Simulation summary

When MnS2 (Pa-3) is measured, the ordered moment is 5 μB (for Mn, 4.2 K). Within DFT-PBE, hauerite (manganese disulfide) (space group #205) is found to have a spin magnetic moment μS on the manganese atom of 3.93 Bohr magnetons.

orthorhombic LaGaO3 (space group Pnma) was studied in DFT-HSE06, where its high-frequency dielectric constant equals 4.35.

As measured, As2O3 (P21/c) has a volume of 15.41 Å³/atom (diffraction). claudetite I (arsenic trioxide) was studied in rev-vdW-DF2, where its average volume per atom equals 15.9 Å3/atom.

Within LAK, the strontium manganese arsenide SrMn₂As₂ (space group #164) is found to have an average volume per atom of 24.4 Å3/atom.

Measurements on Fe2Ta (P63/mmc) find a formation enthalpy of -0.2 eV/atom. C14 Laves phase Fe₂Ta was studied in BEEF-vdW, where its heat of formation equals -0.16 eV atom⁻¹.

Measurements on Li2SO4·H2O (P21) find a = 5.448, b = 4.834, c = 8.141 Å (single crystal, 90 K, single-crystal X-ray diffraction, on the paper's own axes). Li₂SO₄·H₂O (space group #4) was studied in revPBE+D3, where its cell length a equals 5.401 angstrom, its lattice parameter b equals 4.788 angstrom, its c equals 8.038 angstrom and its lattice parameter β equals 106.34 °.

marokite (Mn₂CaO₄) was studied in HSE06+D3 (remark: in its own antiferromagnetic order), where its magnetic moment equals 0.00 μ_B/atom.

cubic cesium silver antimony chloride was studied in r2SCAN, corrected for spin-orbit coupling, where its heat of formation equals -1.52 eV atom⁻¹.